First-principles data

vdW-DF-cx run on C2Hf4N3Zr in Imm2, No. 44 (remark: doubtful: it includes the strain energy of another functional's geometry) finished: heat of formation = -1.7 eV atom⁻¹
RPBE run on SrSi2 in P-3m1 finished: heat of formation = -0.3 eV atom⁻¹; vs expt.: SrSi2 (I41/amd): formation enthalpy -120.9 kJ/mol (298 K, Knudsen effusion mass spectrometry and weight loss)
PBEsol run on BiClTe, isolated sheet finished: heat of formation = -0.4 eV atom⁻¹
PBEsol+D3(BJ) run on BiPSiZn in R3m, No. 160 (remark: doubtful: it includes the strain energy of another functional's geometry) finished: heat of formation = 0.3 eV atom⁻¹
PBE run on MoP in Fm-3m, No. 225 finished: heat of formation = 0.0 eV atom⁻¹
PET-MAD-S 1.6 (machine-learned potential) run on TaGeC2 in P63mc finished: heat of formation = 0.3 eV atom⁻¹
MACE-MPA-0 (machine-learned potential) run on rock salt BN finished: heat of formation = 0.5 eV atom⁻¹; vs expt.: BN (hexagonal, P63/mmc): formation enthalpy -254.4 kJ/mol (298 K)
PBEsol run on Ag2As2S3Te3 in Cm, No. 8 (remark: doubtful: it includes the strain energy of another functional's geometry) finished: heat of formation = 0.1 eV atom⁻¹
LDA run on Hg3SeTe2 in Imm2, No. 44 (remark: doubtful: it includes the strain energy of another functional's geometry) finished: heat of formation = -0.1 eV atom⁻¹
MACE-MPA-0 (machine-learned potential) run on AuAgTe4 in P2/c finished: heat of formation = -0.1 eV atom⁻¹
SevenNet-l3i5 (machine-learned potential) run on O6Pb2ScTa in P4/mmm, No. 123, P4/mmm starting geometry finished: heat of formation = -2.3 eV atom⁻¹
PBEsol run on In5Th3 in Cmcm, No. 63 finished: heat of formation = -0.4 eV atom⁻¹